| crystal | space group | system | functional | remark | result | measured |
|---|---|---|---|---|---|---|
| Mg2Zn2S3Te | P3m1 | - | GW (G0W0@HSE06) | - | theoretical lowest direct bandgap 1.888 eV | - |
| rhombohedral InGa2AlO6 | R-3 | under 5 GPa pressure | GGA-PBEsol | doubtful | lattice contribution to the c-axis thermal conductivity at 300 K 7.376 W/mK | - |
| rhombohedral Ba2PtCu | R3m | - | rSCAN | - | average DOS within approximately ±0.2 eV of the Fermi level 0.863 states/eV per atom; mean carrier speed at the Fermi energy 3.360 10⁵ m/s | - |
| chalcopyrite magnesium silicon arsenide | - | - | evGW0@r2SCAN | - | theoretical Eg 1.74 eV | band gap = 1.83 eV |
| rhombohedral CoO (cobalt(II) oxide) | R3m | - | rigid-ion Morse (force field) | - | atomic volume 12.0 Å3/atom | CoO (Fm-3m): volume = 9.65 Å³/atom (diffraction) |
| rhombohedral Zn3C | R-3m | - | LDA (VWN) | - | average DOS within approximately ±0.2 eV of the Fermi level 0.323 states/eV per atom; mean carrier speed at the Fermi energy 8.264 10⁵ m/s | - |
| tetragonal Hf3ZrV4Ge4 | I4mm | - | r²SCAN | - | enthalpy of formation -0.71 eV per atom | - |
| Au2AsPSe8 | C2 | - | DD-r2SCANH | - | theoretical Eg 1.08 eV | - |
| tetragonal CdHfN2 | I4_1/amd | - | PET-OMat-S (machine-learned potential) | - | G_VRH 82.96 GPa; isotropic Young's modulus in the Voigt–Reuss–Hill (VRH) scheme 214.2 GPa; C11 311.9 GPa; C12 163.8 GPa; C13 119.5 GPa; C33 185.7 GPa | - |
| triclinic Ca2Zr2PbGeO10 | P1 | - | SevenNet-l3i5 (machine-learned potential) | - | B0 103 GPa | - |
| tetragonal CaRu2P2 | I4/mmm | - | PET-OMAD-S (machine-learned potential) | - | C44 72.54 GPa; highest Γ-point phonon frequency of the simulation cell 408.8 1/cm; Poisson's ratio (Hill) 0.212; polycrystalline longitudinal sound velocity 5.844 km s⁻¹; vt (polycrystal) 3.531 km s⁻¹; Debye temperature (elastic) 464.8 K | - |
| wurtz-kesterite copper zinc silicon sulfide | - | - | vdW-DF-cx | - | atomic volume 18.2 Å3/atom | Cu2ZnSiS4 (Pmn21): volume = 18.26 Å³/atom (296 K, diffraction) |
| tetragonal AuZn2Ga | P4/mmm | - | HISS | - | B0 93 GPa | - |
| cubic KBaTi2O6 | Fm-3m | - | LDA | - | total magnetic moment per atom 0.00 μB per atom | - |
| rhombohedral Hg2Cu3S5 | R3m | - | GGA-PBEsol | - | enthalpy of formation -0.16 eV per atom | - |
| Sr2Ca2SbBiO | I4mm | +2% uniaxial strain along [001], other dimensions held | DD-r2SCANH | - | theoretical lowest direct bandgap 1.900 eV | - |